O3PbSe(001) [P21/m], 6.4 Å film
functional: PBE
electron affinity χ: 2.25 eV

CMgO3(110) [Pnma], 7.0 Å film
functional: revTPSS
electron affinity χ: 2.41 eV

monoclinic Cu2S3Sn(010), 5.8 Å film
functional: r2SCAN
electron affinity χ: 4.84 eV

ordered GaSe0.5S0.5, sheet
functional: HSE03
electron affinity χ: 3.70 eV

chalcopyrite CuInSe2(110), 6.1 Å film
functional: LDA
electron affinity χ: 4.70 eV
measured: CuInSe2 (chalcopyrite, I-42d): electron affinity 4.6 eV (300 K)

CGe4Si3Sn2(010) [Cm], 3.9 Å film
functional: PW91
electron affinity χ: 4.17 eV

SSb4Se2Te3 [Cm], sheet, 3 layers
functional: r²SCAN+D3(BJ)
remark: doubtful
electron affinity χ: 4.81 eV

O4SiZr(100) [I-4m2], 5.6 Å film
functional: HSE06@PBE
electron affinity χ: 2.08 eV

ordered Mg0.5Zn0.5O(11-20) [P3m1], 9.8 Å film
functional: PBEsol
electron affinity χ: 3.71 eV

β-InSe [P63/mmc], sheet, 2 layers
functional: r²SCANh+D4
electron affinity χ: 4.22 eV
measured: InSe (layered, R3m): electron affinity 4.45 eV (few layers)

HfO2 [P42/nmc], (100) surface, 9.0 Å film
functional: revPBE
electron affinity χ: 1.52 eV
measured: HfO2 (phase not stated): electron affinity 2.7 eV

Ag4O4W(001) [I4/mmm], 9.7 Å film
functional: LDA
electron affinity χ: 4.29 eV

BaNaP(10-10) [P-62m], 6.8 Å film
functional: HSE06@PBE
electron affinity χ: 1.90 eV

Sc2O3 [P-3m1], (0001) surface, 16.6 Å film
functional: PBE
electron affinity χ: 3.14 eV

InLuO3(10-11) [R-3], 9.2 Å film
functional: r2SCAN
electron affinity χ: 3.09 eV

ilmenite MgO3Sn(11-20), 10.6 Å film
functional: HSE06
electron affinity χ: 5.04 eV